Computed values

With MACE-MPA-0 (machine-learned potential), we obtain for hafnium(IV) oxide in No. 61 a V/N of 13.3 Å^3/atom. As measured, it has a volume of 11.04 Å³/atom (diffraction).
With MACE-MPA-0 (machine-learned potential), we obtain for B2 MgLa a V/N of 31.2 Å^3/atom. Experimentally, MgLa (Pm-3m) has a volume of 31.29 Å³/atom (diffraction).
Calculations on ZnTeSe$_{4}$ in No. 13 with PET-OMAD-S (machine-learned potential) yield a lowest q = 0 optical phonon frequency ν$_{opt}$ (minus sign if imaginary) of 29.58 cm-1.
Calculations on the barium lanthanum chromium oxide Ba$_{2}$LaCr$_{3}$O$_{8}$ in No. 123 with PBE+U yield a V/N of 13.7 Å^3/atom.
With vdW-DF2, we obtain for Ga$_{4}$Al$_{2}$PSb$_{5}$ in No. 156 (uniaxial strain ∥ [1$\bar{1}$00]: +0.75%) a V/N of 30.9 Å^3/atom.
Calculations on the Ni-Au-Ag-Ga compound Ni$_{3}$Au$_{2}$AgGa$_{2}$ in No. 38 with GGA-PBEsol yield a V/N of 13.9 Å^3/atom.
Calculations on the cesium sodium bromide CsNaBr$_{2}$ in No. 129 (+1.5% equibiaxial strain in (001), other strain components zero) with TASK yield a computed bandgap of 7.25 eV.
With r2SCAN+rVV10+SOC, we obtain for the cesium silver fluoride CsAgF$_{6}$ in No. 148 (remark: doubtful) a conduction-band effective mass of 3.75 mₑ.